- TaNbO5 in #6, uniaxial strain ε = -2% along [001]: HSEsol calculated band gap 3.5 eV
- In4Al2B2Sb3As5 in #38: PET-OMAD-S+D3(BJ) (machine-learned potential) mean atomic volume 24 Å3/atom
- BiVTe4 in #31, lattice parameters set to BiTaTe4 values: PBE+D3(BJ) mean nearest-neighbour (NN) spacing 2.770 Å, average distance from the V site to its 6 nearest neighbors 2.732 Å
- AgAlSSe in R3m, -1.5% biaxial strain in the (0001) plane: revPBE+D3(BJ) mean atomic volume 22 Å3/atom
- Cu2ZnSnS4 in I-4, +4.5% uniaxial strain along [100]: revPBE+D3(BJ) mean atomic volume 20 Å3/atom; vs experiment: unstrained Cu2ZnSnS4 (I-4): volume = 20.02 Å³/atom (293 K, diffraction)
- MoTe2, sheet, +2.4% biaxial strain in its plane: PBEsol wavenumber of the lowest-lying optical phonon at the Brillouin zone centre (negative if imaginary) 116.6 cm^-1
- WMoIrAg in #25, uniaxial strain ε = -1.6% along [100]: LDA (remark: doubtful) strain energy 5.553 meV per atom
- InAlS3 in #155: SevenNet-l3i5 (machine-learned potential) wavenumber of the lowest-lying optical phonon at the Brillouin zone centre (negative if imaginary) 74.16 cm^-1
- Cd6Te5Se in #157, +2.4% biaxial strain in (0001), no Poisson relaxation: PBE mean nearest-neighbour (NN) spacing 2.835 Å, shortest Se–X distance (X in the first shell) 2.738 Å, longest Se bond length in the first coordination shell 2.760 Å
- Ga7Sb2As5 in #160: SevenNet-l3i5 (machine-learned potential) Voigt–Reuss–Hill shear modulus 26.07 GPa, polycrystalline Young's modulus (Hill) 67.33 GPa, elastic stiffness c11 93.16 GPa, elastic stiffness c12 37.90 GPa, elastic stiffness c13 32.30 GPa, elastic stiffness c33 93.18 GPa
- TiRe7 in #10: r2SCAN electronic DOS in a window of about ±0.2 eV centered on the Fermi energy 0.822 states/eV per atom
- SnGe2Te3 in #12: LDA mean atomic volume 27 Å3/atom
- ordered Si0.5Ge0.5 in #166, biaxially strained by -0.75% in the (0001) plane: optB88-vdW mean atomic volume 22 Å3/atom
- KCu2VSe4 in #40, biaxially strained by -1% in the (100) plane: PBE a-axis lattice constant 7.801 Å, lattice constant b 18.72 Å, c lattice constant 5.566 Å, theoretical density 4.356 g/cc, mean nearest-neighbour (NN) spacing 2.484 Å, shortest Se–X distance (X in the first shell) 2.301 Å; vs experiment: KCu2VSe4 (Ama2): a = 7.58, b = 18.484, c = 5.565 Å (293 K, diffraction, on the paper's own axes)
- Mg3Al2N4 in #15, biaxially strained by -0.75% in the (010) plane: PBEsol wavenumber of the lowest-lying optical phonon at the Brillouin zone centre (negative if imaginary) 168.3 cm^-1, average high-frequency dielectric constant 4.891, isotropically averaged refractive index n(λ → ∞) 2.212
- TaNb2VO10 in #6, uniaxial strain ε = -2.4% along [010]: HSE06 calculated lowest direct bandgap 3.229 eV
- TiSnSi2O8 in #143, ordered, space group P3, 50% unlike pairs: PBE theoretical density 2.479 g/cc, mean nearest-neighbour (NN) spacing 1.700 Å, a-axis lattice constant 5.365 Å, c lattice constant 18.85 Å
- TiVO3 in #161: PBE (remark: not the ground state) total magnetic moment per atom 0.3 Bohr magnetons per atom
- BiSb3Te6 in #160, biaxially strained by -0.5% in the (0001) plane: LDA calculated band gap 0.0 eV; vs experiment: unstrained BiSb3Te6 (alloy, R-3m): band gap = 0.17 eV (FTIR absorption edge)
- layered hexagonal aluminum nitride in #194, initial space group P63/mmc: HSE06@PBE calculated band gap 4.5 eV; vs experiment: AlN (phase not stated): band gap = 6.2 eV (298 K, second group's measurement, ±0.1 eV, optical absorption)
- AgFeC2O6 in #148, uniaxial strain ε = -1% along [0001]: revPBE (remark: not the ground state) largest local magnetic moment (spin contribution) 4.048 μB
- Hg6TeS2Se3 in C2: Stillinger-Weber (force field) (remark: without LO-TO splitting) highest phonon wavenumber at q = 0 (without LO–TO splitting) 334 cm^-1
- 2H-WSe2 in P63/mmc, at 2 GPa: r2SCAN+D3(BJ) calculated lowest direct bandgap 1.658 eV; vs experiment: WSe2 (P63/mmc): smallest direct gap = 1.69 eV (as the energy of the A exciton, extrapolated to 0 K, by reflectance contrast spectroscopy, on a flake 20 nm thick)
- ordered Cd0.75Mg0.25Se in #215: PET-MAD-S 1.6 (machine-learned potential) wavenumber of the lowest-lying optical phonon at the Brillouin zone centre (negative if imaginary) 43.02 cm^-1
- CsCl-type ZrRu, biaxially strained by -2.4% in the (001) plane: PBEsol theoretical density 9.754 g/cc, mean nearest-neighbour (NN) spacing 2.771 Å, shortest Ru–X distance (X in the first shell) 2.771 Å, longest Ru bond length in the first coordination shell 2.771 Å, lattice strain perpendicular to the (001) planes 1.815 %
- VSnHfSe6 in #156: rev-vdW-DF2 electronic DOS in a window of about ±0.2 eV centered on the Fermi energy 0.347 states/eV per atom, spin polarization near EF 66.06 %, largest local magnetic moment (spin contribution) 1.316 μB
- MoReS2Se2 in #187: LDA mean atomic volume 18 Å3/atom
- ordered Ge0.1Si0.9 in #44, sheared by +2.25% between the [100] and [001] axes: PBE calculated band gap 0.4 eV
- ordered In0.5Sc0.5N in #33: PET-MAD-S 1.6 (machine-learned potential) compression modulus 133 GPa
- rhombohedral potassium iodate, input structure: R3, No. 146: PBE+D3 energy per atom referenced to the P1 structure 4.37 meV per atom
- rock-salt hafnium carbide: PBEsol formation energy from the elements -1.0 eV/atom; vs experiment: formation enthalpy = -230.1 kJ/mol (298 K)
- AgScOSe in Pmm2: LDA calculated band gap 0.0 eV